Simulation summary

Formula, Symmetry, Case, experiment, Theory, Remark, Result
Rb2MgSiTe4, I-42m, -, -, mBJ, -, calculated smallest direct gap 2.083 eV
MgCaO2, R-3m, -, -, HSE, -, calculated smallest direct gap 6.011 eV
CaTiF6 (calcium fluorotitanate), Fm-3m, +1% axial strain in the [110] direction, -, Hartree-Fock, -, calculated smallest direct gap 18.06 eV
PbSi9, Imm2, -, -, HSE, doubtful, calculated smallest direct gap 0.496 eV
MgGa2Se2Te2, P1, -, -, DFT-LDA, -, calculated smallest direct gap 1.379 eV
HgIn2SeTe3, P1, -, -, HSE, -, calculated smallest direct gap 1.290 eV
Cu2SnCl6, R3, -, -, RS-DDH, -, calculated smallest direct gap 2.634 eV
Pb4MgSe2Te3, R3m, -, -, HSE, -, calculated smallest direct gap 1.098 eV
Sr2AuP, R3m, -, -, r²SCANh, -, calculated smallest direct gap 1.124 eV
In2Se2S, Cm, -, -, rVV10, -, calculated smallest direct gap 0.463 eV
Zn4O3S, I-42m, 12 GPa, -, LDA (VWN), -, calculated smallest direct gap 0.915 eV
MgH2 (magnesium dihydride), Pnma, -, -, r²SCAN, -, calculated smallest direct gap 4.070 eV
LaPtSbO6, P312, "biaxial ε∥ = +1.6%, (0001) plane", -, r²SCAN, -, calculated smallest direct gap 2.773 eV
Rb2SrCd2S4, C2/m, "biaxial ε∥ = -2%, (001) plane", -, rev-vdW-DF2, -, calculated smallest direct gap 1.679 eV
chalcopyrite lithium indium ditelluride, -, -, band gap = 1.46 eV (chalcopyrite), TASK, -, calculated smallest direct gap 2.563 eV
Cd3SnS4, I-42m, -, -, DD-RSH-CAM, -, calculated smallest direct gap 2.668 eV
BeTe, F-43m, +2.25% shear strain between [110] and [001], unstrained BeTe (F-43m): smallest direct gap = 4.1 eV (298 K), HSE, -, calculated smallest direct gap 4.240 eV; strain energy 1.852 meV atom⁻¹; shear stress 1.205 GPa
LaAlSeS, Pm, -1.6% biaxial strain in the (001) plane, -, HSE, -, calculated smallest direct gap 1.367 eV
SrCaHf2N4, P4mm, -, -, r²SCAN, -, calculated smallest direct gap 2.067 eV
ScAlN2, R3m, -, -, optB88-vdW, -, calculated smallest direct gap 3.221 eV
Sr3BiBr3, Pm-3m, -, -, r²SCAN, -, calculated smallest direct gap 1.861 eV
Mg2HfO4, Imma, -, -, HSE, -, calculated smallest direct gap 5.963 eV
Ba2SrCaS4, P2/m, +2.25% axial strain in the [100] direction, -, sX-LDA, -, calculated smallest direct gap 2.562 eV; strain energy 2.850 meV atom⁻¹; stress along the uniaxial loading direction (positive for tension) 1.584 GPa
SO2Cl2 (sulfuryl dichloride), Fdd2, 2 GPa, -, HSE06+D3, doubtful: it relaxed to a cell whose proportions differ from the given one's by over 8%, calculated smallest direct gap 5.926 eV
KLiCdSe2, I-4m2, on the lattice of KLiMgSe2, -, evGW0@r²SCAN, -, calculated smallest direct gap 2.882 eV
Ba2GeSiN4, I-4, -, -, HSE, -, calculated smallest direct gap 3.845 eV
CaS, P63/mmc, "+1% uniaxial strain along [11-20], other dimensions held", unstrained CaS (Fm-3m): smallest direct gap = 5.34 eV, r²SCAN, -, calculated smallest direct gap 3.272 eV
MgZnO2, Cmmm, at 1.5 GPa, "MgZnO2 (alloy, P63mc): band gap = 4.5 eV (film)", DSH, -, calculated smallest direct gap 5.324 eV
MgGa2Te4, P-42m, -, -, HSE, -, calculated smallest direct gap 1.465 eV
Ca2MgS3, P-3m1, -, -, HSE, -, calculated smallest direct gap 4.428 eV
Ba2GaNbO6, Fm-3m, -, -, HSE, -, calculated smallest direct gap 4.836 eV
Cd4HgSe5, R3m, 4 GPa, -, HSE, -, calculated smallest direct gap 1.083 eV